Compound & Space group & Case & Theory & Remark & Result & measured \\
\hline
Hf$_{2}$VS$_{2}$Se$_{4}$ & P-3m1 & under uniaxial strain of +1.6% in the [0001] direction & r2SCAN+D3(BJ) & - & magnetic moment per atom 0.1 μ_B/atom & - \\
MgHg$_{2}$S$_{3}$ & Cc & - & LDA & doubtful: it includes the strain energy of another functional's geometry & heat of formation -0.7 eV atom⁻¹ & - \\
LaRuSi$_{2}$ & Cmcm & - & HSE06 & - & average DOS within approximately ±0.2 eV of the Fermi level 0.325 states/eV per atom & - \\
RuAl2 & I4/mmm & +2% uniaxial strain along [110] & WC & - & energy difference ΔE with respect to the unstrained lattice 5.120 meV atom⁻¹; σ (uniaxial, tension positive) 5.852 GPa & - \\
Be$_{3}$HgS$_{4}$ & P-43m & - & r2SCAN & - & effective mass of electrons 0.22 m_e & - \\
ScPb$_{2}$TaO$_{6}$ & P4/mmm & under 16 GPa & r2SCAN & doubtful & effective mass of electrons 0.45 m_e & - \\
MoPt$_{2}$Te$_{6}$ & C2/m & - & LDA & - & magnetic moment per atom 0.2 μ_B/atom & - \\
NbTa$_{2}$Ge$_{2}$Si$_{4}$ & Fmm2 & - & PET-OMAD-S (machine-learned potential) & - & heat of formation -0.4 eV atom⁻¹ & - \\
La$_{3}$Rh$_{4}$Ga$_{4}$ & Immm & - & PET-OMAD-S (machine-learned potential) & doubtful: it relaxed to a cell whose proportions differ from the given one's by over 8% & heat of formation -0.8 eV atom⁻¹ & - \\
RbAlS2 & Ama2 & - & PET-OMat-S+D3(BJ) (machine-learned potential) & - & lowest optical-branch frequency at the BZ center (negative for an imaginary mode) 30.14 1/cm & - \\
In$_{7}$Te$_{10}$ & R32 & under 1.5 GPa & evGW0@PBEsol & - & calculated VBM–CBM gap 1.7 eV & - \\
ZrMo$_{2}$Se$_{8}$ & P-3m1 & - & HSE06+D3(BJ) & - & calculated VBM–CBM gap 0.5 eV & - \\
TaTi$_{3}$Co$_{12}$ & Immm & under 4.5 GPa & PBEsol+DMFT & - & calculated VBM–CBM gap 0.0 eV & - \\
Li4TiS4 & I-42m & - & PET-OMAD-S (machine-learned potential) & - & heat of formation -1.3 eV atom⁻¹ & - \\
C$_{12}$H$_{9}$NOS$_{2}$ & P2$_{1}$/c & under 2 GPa & HSE06+D3(BJ) & - & volume per atom 10 Å3/atom & C12H9NOS2 (P21/c) at ambient pressure: volume 11.04 Å³/atom (100 K, diffraction) \\
YAlI & P-3m1 & - & vdW-DF2 & - & average DOS within approximately ±0.2 eV of the Fermi level 0.362 states/eV per atom & - \\